Calculated properties

When P replacing N (P_N) (site 2 of 4) in C3N4Ti2W5 [P3m1] (25% P) is calculated with r2SCAN, the density of states within about 0.4 eV of the Fermi level is 0.360 states/eV per atom. We ran r2SCAN+rVV10 on Mn3RhTe8 [R-3m] and found that its computed band gap is 0.00 eV. When BSb2Ti2Zr4 [Amm2] is calculated with PET-OMat-S (machine-learned potential), the bulk modulus is 117 GPa. When Ge9Si2Sn [P-4m2] is calculated with GFN1-xTB (tight binding), the computed gap between filled and empty levels is 0.000 eV. We ran r2SCAN on AuPd3 [I4/mmm] and found that its density of states within about 0.4 eV of the Fermi level is 1.387 states/eV per atom. We ran r2SCAN+rVV10 on Au2Sn3 [P63/mmc] and found that its density of states within about 0.2 eV of the Fermi level is 0.415 states/eV per atom. When vanadium replacing Mo (next to 2 Mo, 6 Si and 4 Ta) in Mo2Si4TaTi [Pmm2] (1 in 8) is calculated with PET-MAD-S 1.6 (machine-learned potential), the substitution energy is -0.18 eV. We ran r2SCAN+rVV10 on a neutral vacancy on the H sublattice (V_H) (site 4 of 4) in a sheet of CuC3NH4I (40-atom cell) and found that its electron affinity is 4.19 eV. We ran r2SCAN on the NbSnZr(100) surface [I4/mmm] (8.0 Å film) and found that its surface energy is 2.05 J/m2. When the Ba4CuIrZn2(11-20) surface [P-6m2] (6.6 Å film) is calculated with PBEsol, the work function is 2.62 eV. We ran PBEsol on the Ca5Mg(11-20) surface [P-6m2] (5.7 Å film) and found that its surface energy is 0.55 J/m2. We ran PBEsol on Ba4GeI2Te [P2/m] and found that its computed gap between filled and empty levels is 0.000 eV. We ran PBEsol on the Al6Co3Ni2Rh(001) surface [C2/m] (18.3 Å film) and found that its magnetic moment is 0.03 μB/atom. When a neutral vacancy on the Se sublattice (V_Se) (site 2 of 2) in As2SSe3Sn6 [P-1] (36-atom cell, from the pure elements) is calculated with WC (remark: doubtful: it includes the strain energy of another functional's geometry), the formation energy is 1.47 eV. When the Mo6Ta2W(110) surface [C2/m] (8.4 Å film) is calculated with HSE06, the density of states within about 0.2 eV of the Fermi level is 0.589 states/eV per atom. When Mg replacing Sn (Mg_Sn) in L12 Pd3Sn (1 in 8) is calculated with LDA (VWN), the computed gap between filled and empty levels is 0.000 eV. When Mo replacing Fe (Mo_Fe) (site 1 of 3) in Fe2PdPt [P2/m] (1 in 16) is calculated with MVS (remark: doubtful), the density of states within about 0.4 eV of the Fermi level is 0.634 states/eV per atom, the spin polarisation near the Fermi level is -48.99 %, the net spin moment of the cell is 51.42 μB and the largest spin moment on one atom is 3.236 μB. We ran PBEsol on Fe replacing W (Fe_W) in GeSi3VW [Amm2] (1 in 6) and found that its density of states within about 0.4 eV of the Fermi level is 0.348 states/eV per atom. We ran HSE03 on the GeNbPt(010) surface [P21/m] (5.8 Å film) and found that its computed band gap is 0.00 eV. When bulk GeNbPt (Pnma) is measured, the band gap is 0 eV (metallic, no gap). When a neutral S interstitial in Sc4PSe2S [P2/m] (32-atom cell) is calculated with r2SCAN, the largest shift of a host atom is 0.478 Å. When Si substituting for Ga (site 5 of 7) in Ga7AlTe4Se4 [P3m1] (1 in 21) is calculated with LDA (remark: doubtful: it includes the strain energy of another functional's geometry), the substitution energy is 1.30 eV. We ran HSE06 on BiMgO3 [R-3] and found that its computed smallest direct gap is 2.385 eV and its hole mass (harmonic mean over directions) is 1.577 m_e. We ran HSE06 on the ordered GaP0.2Sb0.8(100) surface [Imm2] (4.2 Å film) and found that its computed smallest direct gap is 1.963 eV. When Sc substituting for Hf in HfTa5C6 [P-3m1] (1 in 4) is calculated with HSE06, the substitution energy is 0.09 eV. When Bi4In8S3Se [C222] is calculated with r2SCAN, the density of states within about 0.4 eV of the Fermi level is 0.293 states/eV per atom. We ran PBEsol on the Cu2RhSc3(10-10) surface [P-3m1] (11.8 Å film) and found that its surface energy is 1.70 J/m2. We ran HSE06 on a neutral vacancy on the Mn sublattice (V_Mn) in Cl4GeMn [C2/m] (36-atom cell, from the pure elements) (remark: doubtful: it includes the strain energy of another functional's geometry) and found that its formation energy is 4.72 eV. When Ti2S3 [R-3] is calculated with r2SCAN+rVV10, the density of states within about 0.4 eV of the Fermi level is 0.581 states/eV per atom. When a neutral vacancy on the S sublattice (V_S) (next to 4 Pb and 2 Sn) in CdPbS4Sn2 [Pm] (32-atom cell, from the pure elements) is calculated with BEEF-vdW (remark: doubtful: it includes the strain energy of another functional's geometry), the formation energy is 1.88 eV. When Pd replacing Cu (Pd_Cu) in Ba2CuO3 [Immm] (1 in 5) is calculated with PBEsol, the density of states within about 0.4 eV of the Fermi level is 0.121 states/eV per atom. We ran TASK on BaIrO3 [P63mc] and found that its density of states within about 0.2 eV of the Fermi level is 0.510 states/eV per atom. When the PbTe4Y2(001) surface [C2/m] (13.6 Å film) is calculated with r2SCAN (remark: doubtful: it includes the strain energy of another functional's geometry), the surface energy is 0.70 J/m2.